Simulation summary

DFT (PBE) run on Ti2TaNbN4 in P2/m, +1.2% shear strain between [001] and [010] finished: mean distance to the nearest neighbour = 2.142 Å, shortest distance from Ti to its first shell of neighbours = 2.118 Å, longest distance from Ti to its first shell of neighbours = 2.154 Å
DFT (PBE) run on Y3Si6N11 in P4bm, No. 100, at 3 GPa finished: theoretical smallest direct gap = 3.118 eV
DFT (r2SCAN) run on beta-LiPb in Pm-3m finished: volume = 22.3 Å³ per atom; vs experiment: volume 21.84 Å³/atom (diffraction)
DFT (PBEsol) run on rosiaite-type NiSb2O6 in P-31m finished: lowest optical phonon at the zone centre (negative if imaginary) = 102.1 cm⁻¹
DFT (r2SCAN) run on YSc2Al3N6 in C2/m, No. 12, +2% biaxial strain in the (001) plane finished: electron effective mass = 0.40 electron masses
r²SCAN+D3(BJ) run on HfSnS3Se in P3m1, No. 156 finished: density = 5.582 g/cm³, mean distance to the nearest neighbour = 2.578 Å, lattice constant a = 3.679 Å, lattice constant c = 11.99 Å, mean distance from the Hf site to its 6 nearest neighbours = 2.548 Å
GW (G₀W₀@PBEsol) run on Ga2PAs in Cm, No. 8 finished: theoretical band gap = 1.61 eV; vs experiment: Ga2PAs (alloy, F-43m): band gap 2.0 eV (300 K)
DFT (PBE) run on NaSr4Fe10P10 in I4/m, No. 87 finished: volume = 16.4 Å³ per atom